First-principles data

crystal	space group	system	theory	remark	cell volume per atom [Å³ per atom]	lab value
ordered SnS₀.₆Se₀.₄	Immm	-	MACE-MPA-0 (machine-learned potential)	-	26.2	-
BeCd₂O₃	Imm2	-1.6% biaxial strain in the (001) plane	HSE06	-	12.2	-
La3RuBi	R3m	-	MS-B86bl	-	32.5	-
RbBaP	P6₃/mmc	-	r2SCAN	-	32.8	-
AlB2-type MnB₂	-	-	HSE06	-	8.3	volume 7.92 Å³/atom (diffraction)
ScSnSbTe₄	R3m	-1% uniaxial strain along [0001]	SCAN+rVV10	-	31.2	-
ScHf₄Ti	Amm2	-	HSE06	-	22.0	-
InPdF₃	Pm-3m	-	r2SCAN	-	15.6	-
Zr₂Ir₃Cd₂	R-3m	-2.4% uniaxial strain along [1-100]	PET-OMat-S (machine-learned potential)	-	19.2	-
Co5IrNi3	P31m	-	PET-OMat-S (machine-learned potential)	-	11.3	-
Ni₃Zn₃Si	R-3m	-	HISS	-	12.6	-
FeSi-type RuSi	-	+1.5% biaxial strain in the (001) plane	r2SCAN	-	13.2	-
H4SnP2F2	C2/m	-1% biaxial strain in the (001) plane	r2SCAN+D3(BJ)	-	14.2	-
TiMo₂Si₂C₅	R3m	+2% biaxial strain in the (0001) plane	PBEsol	-	11.9	-
MgPdCuGa	F-43m	-	BLYP	-	15.7	-
La₂FeAlO₆	I4/m	-	PBEsol	not the ground state	11.4	-